When unstrained CV2 (Pbcn) is measured, the volume is 10.99 Å³/atom (diffraction). Within GFN1-xTB (tight binding), CV2 in Pbcn (+2% uniaxial strain along [100]) is found to have a mean atomic volume of 11.2 Å^3/atom. In3AlAs2Sb2 in P-4m2 (+1.2% uniaxial strain along [100]) was studied in BEEF-vdW, where its mean atomic volume equals 31.9 Å^3/atom.